Calculated properties

Compound	Symmetry	System	Method	Result	lab value
AuSrP	P2_13, #198	(001) face, film 9.8 angstroms in thickness	HISS	calculated smallest direct gap 1.167 eV	-
Al2PSb	Pmc21	-	LAK	calculated smallest direct gap 1.413 eV	-
InAl2P3	Cc	(010) surface, 11.9 Å film	HSE06	calculated smallest direct gap 2.401 eV	-
HfSnGe2O8	Cmmm	(100) surface, 9.7 Å film	HISS+SOC	calculated smallest direct gap 3.267 eV	-
KLi2AsBr6	R-3	(11-20) surface, 6.7 Å film	HSE06	calculated smallest direct gap 3.819 eV	-
Pb4SnTe5	I4/mmm	(001) surface, 16.0 Å film	HSE06	calculated smallest direct gap 0.948 eV	Pb0.8Sn0.2Te (alloy, Fm-3m): band gap 0.21 eV (300 K, p-type, near-surface region, from extrapolation of capacitance curve, electrolyte capacitance-voltage)
ordered PbS0.5Se0.5	P4/nmm, #129	(001) face, film 12.3 angstroms in thickness	HSE06	calculated smallest direct gap 1.565 eV	bulk PbS0.5Se0.5 (alloy, Fm-3m): band gap 0.33 eV (300 K)
CaLiSb	Pnma, #62	(001) face, film 4.1 angstroms in thickness	HSE12	calculated smallest direct gap 1.887 eV	-
Zn2Cd3S3Te2	I-4m2, #119	(100) face, film 6.3 angstroms in thickness	r2SCAN	calculated smallest direct gap 1.405 eV	-
ordered AlAs0.6Sb0.4	R3m, #160	-	r2SCAN-L	calculated smallest direct gap 0.928 eV	-
AlP3	R-3m, #166	(11-20) face, film 10.6 angstroms in thickness	HSE06	calculated smallest direct gap 0.588 eV	-
ordered MoS1.5Te0.5	C2/m, #12	freestanding sheet, 2-layer-thick film	LDA	calculated smallest direct gap 1.402 eV	-
cotunnite hafnia	-	-	PBEsol	calculated smallest direct gap 3.291 eV	HfO2 (monoclinic, P21/c): smallest direct gap 5.61 eV (powder, 300 K, diffuse reflectance)
SnCdNaKS4	I-4, #82	(100) face, film 17.4 angstroms in thickness	SCAN+rVV10	calculated smallest direct gap 2.270 eV	-
InCdCsP2	C2/m, #12	-	HSE06	calculated smallest direct gap 1.257 eV	-
SnCd4Se5	I4/mmm, #139	(100) face, film 4.0 angstroms in thickness	HSE06	calculated smallest direct gap 2.060 eV	-
NiSrF6	R-3m, #166	(11-20) face, film 3.6 angstroms in thickness	HSE06	calculated smallest direct gap 4.363 eV	-
Ag2GeS3	Cc, #9	(010) face, film 18.1 angstroms in thickness	HSEsol	calculated smallest direct gap 1.845 eV	bulk Ag2GeS3 (Cmc21): smallest direct gap 2.13 eV (powder, UV-vis diffuse reflectance)
Li2ThBr6	P-31m	sheet, 2 layers	r2SCAN+D3(BJ)	calculated smallest direct gap 4.490 eV	-
Ga3AlAs2Sb2	Cm	(010) surface, 10.5 Å film	HSE06	calculated smallest direct gap 1.195 eV	-
ordered GaP0.2Sb0.8	Imm2, #44	(100) face, film 6.3 angstroms in thickness	sX-LDA	calculated smallest direct gap 0.630 eV	-
CdSe	Pmmn	-	LDA	calculated smallest direct gap 0.450 eV	CdSe (P63mc): band gap 1.7 eV (bulk)
Mg2C3 (magnesium sesquicarbide)	C2/m, #12	(100) face, film 9.3 angstroms in thickness	HSE06	calculated smallest direct gap 1.796 eV	-
CsIF	I4/mmm, #139	(101) face, film 8.5 angstroms in thickness	r2SCAN	calculated smallest direct gap 2.196 eV	-
α-gallium telluride	-	freestanding sheet, 2-layer-thick film	rev-vdW-DF2	calculated smallest direct gap 1.227 eV	GaTe (C2/m): band gap 1.67 eV (nanostructure, 4 layers, room-temperature photoluminescence peak)
YTaO4 (yttrium tantalate)	Pmn2_1, #31	(100) face, film 8.9 angstroms in thickness	r2SCAN+rVV10	calculated smallest direct gap 3.405 eV	bulk YTaO4 (C2/c): optical gap 5.0 eV (single crystal, absorption edge from Tauc plots of polarized transmittance)
BaLi2SiTe4	I-42m, #121	(100) face, film 11.2 angstroms in thickness	SOGGA	calculated smallest direct gap 1.242 eV	-
UO2F2 (uranyl fluoride)	R-3m, #166	freestanding sheet, 4-layer-thick film	HSE06+D3(BJ)	calculated smallest direct gap 5.009 eV; hole mass (harmonic mean over directions) 5.367 m_e	-
Ca3Al2O6	I4/mmm	(101) surface, 7.2 Å film	r2SCAN	calculated smallest direct gap 4.011 eV	-
Y2CI2	P-3m1, #164	freestanding sheet, 3-layer-thick film	optB86b-vdW	calculated smallest direct gap 0.819 eV	-
AlBNP	P3m1	(11-20) surface, 9.5 Å film	HSE06	calculated smallest direct gap 2.455 eV	-
PtZrSSe3	Pm, #6	freestanding sheet, layer count 1	r2SCAN+D3(BJ)-ATM	calculated smallest direct gap 1.006 eV	-